- MgAg2GeS4 (I-42m): r2SCANh theoretical energy band gap 2.00 eV
- ordered LaGe0.5Si0.5 (Pmc21): HSEsol+SOC theoretical energy band gap 0.00 eV
- Sr2BiSbO6 (R-3): evGW0@r2SCAN theoretical energy band gap 3.77 eV
- YAu2Al (Fm-3m), constrained to the ZrAu2Al lattice: r2SCAN theoretical energy band gap 0.00 eV
- monoclinic KO3Cl: HSE06 theoretical energy band gap 7.47 eV [experimental value: band gap 8.0 eV (reflection and photoemission yield spectra)]
- ScAg2Ga (P4/mmm), on the lattice of ScPd2Ga: PBEsol theoretical energy band gap 0.00 eV
- YAlO3 (Imma), under uniaxial strain of -1% in the [100] direction: HSE06 theoretical energy band gap 6.01 eV
- ordered Nb2Te0.75S0.25 (I4mm): HSE12s theoretical energy band gap 0.00 eV
- Ag2InGaSeTe3 (P1), at 2 GPa: HISS+SOC theoretical energy band gap 1.41 eV
- MgBi2Te4 (R-3m), +3.6% shear strain between [0001] and [1-100]: DD-r2SCANH theoretical energy band gap 1.23 eV
- C2MgN2S2 (P21/c), constrained to the C2HgN2S2 lattice: HSE06+D3(BJ) theoretical energy band gap 4.04 eV
- CsMg2Hg2As3 (Pmmm): HSE06 theoretical energy band gap 0.64 eV
- KAg2VO4 (I-42m): r2SCAN0 theoretical energy band gap 3.64 eV
- rhombohedral perovskite LaCuO3, under biaxial strain of -1.5% in the (10-10) plane, other dimensions fixed: HSE06 theoretical energy band gap 0.00 eV
- CuInTe2 (I-42d): HSE06 theoretical energy band gap 1.03 eV [experimental value: band gap 0.95 eV]
- Pd3PtSn4 (Pm): r2SCAN+SOC theoretical energy band gap 0.00 eV
- Ti4Zr3VGe4 (I-42m): HSE12s+SOC theoretical energy band gap 0.00 eV
- ordered Hg0.5Mg0.5Se (Cm), 4 GPa: HSE06 theoretical energy band gap 1.70 eV
- Ba4Mg2AgAuSn4 (Imm2): HSE06 theoretical energy band gap 0.00 eV
- ScBr2I (C2/m): sX-LDA theoretical energy band gap 3.23 eV
- TiNiGe (Pnma), +1% uniaxial strain along [010]: HSE12s (remark: doubtful: the gap is so narrow that the bands may be crossed or inverted) theoretical energy band gap 0.11 eV
- spinel CdGa2O4 (Fd-3m): PBEsol theoretical energy band gap 1.69 eV [experimental value: band gap 3.5 eV (powder, diffuse reflectance)]
- SrMgAgSn2 (I-4m2), under uniaxial strain of -1.5% in the [001] direction: HSE03 theoretical energy band gap 0.00 eV
- SrZn4 (I4/mmm): WC theoretical energy band gap 0.00 eV
- low-pressure Mg3BN3, under biaxial strain of +1% in the (11-20) plane, other dimensions fixed: PBEsol theoretical energy band gap 1.28 eV
- Li2ScTlS2Se2 (P1), under uniaxial strain of -1.5% in the [010] direction: HSE06 theoretical energy band gap 2.52 eV
- Cs3HF2 (P-3m1): HSE06 theoretical energy band gap 4.22 eV
- ScW2Si2 (P4/mbm): HSE06 theoretical energy band gap 0.00 eV
- PbTa2O6 (P4/mmm): LDA theoretical energy band gap 2.17 eV
- Sr2MnSnO6 (I4/m), under biaxial strain of +2.4% in the (001) plane, other dimensions fixed: DD-r2SCANH theoretical energy band gap 1.76 eV
- NbWRu6Si4 (I4/mmm), -1% uniaxial strain along [001]: PBEsol theoretical energy band gap 0.00 eV
- In3Ga3SbAs5 (Pmm2): r2SCAN+SOC theoretical energy band gap 0.00 eV